formula  symmetry  case  functional  remark  result  expt.
C7H5NO5  P-1  -  r²SCAN+D3(BJ)  -  calculated E_gap 2.70 eV  -
TaNb2Mo2W6  Cm  -  HSE06  -  calculated E_gap 0.00 eV  -
geikielite (MgTiO3)  -  [0001] axis strained uniaxially by -4.5%  rigid-ion Morse (force field)  -  E_strain 16.55 meV/atom; uniaxial stress (+ tensile, − compressive) -11.13 GPa  -
BaCaPt  P4/nmm  -  r²SCAN  -  volume per atom 31.4 A^3/atom  -
Hf2Cr3Si  P63/mmc  -  MS0  doubtful: it includes the strain energy of another functional's geometry  formation energy -0.15 eV per atom  -
CaZrSeO6  P312  +1.6% biaxial strain in the (11-20) plane  GLLB-SC  doubtful  m_h* (harmonic average over directions) 6.465 m0  -
CrMoN2  P4/mmm  pressurized to 6 GPa  PBEsol  -  lattice constant a 2.962 Å; c-axis length 4.153 Å; crystal density 8.017 g/cc; average distance from each atom to its closest neighbor 2.076 Å; distance from molybdenum to the closest atom in its first coordination shell 2.076 Å; d_max from Mo to its first coordination shell 2.095 Å  -
Ta2Ag9Ni  P4/mmm  -  r²SCAN  -  density of states within about 0.4 eV of the Fermi energy 0.785 states/eV per atom; degree of spin polarisation around E_F 13.45 %  -
YZnGa  P63/mmc  -  r²SCAN  -  density of states within about 0.2 eV of the Fermi energy 0.386 states/eV per atom  -
TlAlPAs  Pmm2  -  TASK  -  m_e* 0.08 m0  -
VCrO2  R-3m  same cell size and shape as VMoO2  PBEsol  -  average distance from each atom to its closest neighbor 2.013 Å; ⟨d_NN⟩ (Cr site, 2-fold coordination) 2.017 Å  -
W3MoCu2Co10  P4/mmm  -  MVS  -  density of states within about 0.4 eV of the Fermi energy 0.868 states/eV per atom; degree of spin polarisation around E_F -43.31 %; maximum local spin moment 1.595 Bohr magnetons  -
Sc4SbTe3  Cmmm  -  r²SCAN  -  calculated E_gap 0.00 eV  -
Ga3Al2P4Sb  Imm2  -  GFN1-xTB (tight binding)  -  G_VRH 28.80 GPa; Young's modulus (Voigt–Reuss–Hill average) 75.85 GPa; Poisson's ratio (Hill) 0.317; Vickers hardness (empirical model) 4.348 GPa; v_L (polycrystal) 5.399 km s⁻¹; transverse sound velocity v_t of the polycrystalline aggregate 2.794 km s⁻¹  -
W7Ge  I4/mmm  -  PET-OMat-S (machine-learned potential)  -  G_VRH 95.37 GPa; Young's modulus (Voigt–Reuss–Hill average) 255.9 GPa; single-crystal elastic constant C11 412.1 GPa; single-crystal elastic constant C12 178.2 GPa; single-crystal elastic constant C13 217.0 GPa; single-crystal elastic constant C33 377.1 GPa  -
Co3AlS4  I-42m  -  MACE-MPA-0 (machine-learned potential)  -  G_VRH 19.52 GPa; Young's modulus (Voigt–Reuss–Hill average) 53.41 GPa; single-crystal elastic constant C11 84.89 GPa; single-crystal elastic constant C12 59.77 GPa; single-crystal elastic constant C13 57.22 GPa; single-crystal elastic constant C33 91.09 GPa  -
Ti3TaSe8  P-3m1  -  rev-vdW-DF2  -  formation energy -1.07 eV per atom  -
PdAuCu3In  P3m1  -  HSEsol  -  volume per atom 14.3 A^3/atom  -
V4CrCo3  P4/mmm  -1% biaxial strain in the (001) plane  PBEsol  -  lattice constant a 2.838 Å; c-axis length 11.50 Å; crystal density 7.757 g/cc; average distance from each atom to its closest neighbor 2.462 Å; distance from vanadium to the closest atom in its first coordination shell 2.445 Å; d_max from V to its first coordination shell 2.912 Å  -
chalcopyrite-type CuPN2  -  [001] axis strained uniaxially by -2.4%  HSE06  -  lattice constant a 4.526 Å; c-axis length 7.439 Å; crystal density 5.341 g/cc; average distance from each atom to its closest neighbor 1.756 Å; distance from nitrogen to the closest atom in its first coordination shell 1.633 Å; d_max from N to its first coordination shell 1.633 Å  unstrained CuPN2 (I-42d): a = 4.503, c = 7.616 Å (powder X-ray diffraction)
NaAuF4  P4/mmm  -  PBEsol  -  density of states within about 0.2 eV of the Fermi energy 0.164 states/eV per atom  -
WVS4  Cmm2  -  r²SCAN+D3(BJ)  -  crystal density 5.704 g/cc; average distance from each atom to its closest neighbor 2.357 Å; lattice constant a 3.177 Å; unit-cell parameter b 12.11 Å; c-axis length 5.492 Å; ⟨d_NN⟩ (V site, 6-fold coordination) 2.351 Å  -
FeIrPtGa  F-43m  -  optB88-vdW  -  net spin moment 0.85 μ_B/atom  -
hexaiodobenzene (C6I6)  -  biaxially strained by -2.25% in the (001) plane  TPSSh  -  calculated E_gap 1.83 eV  -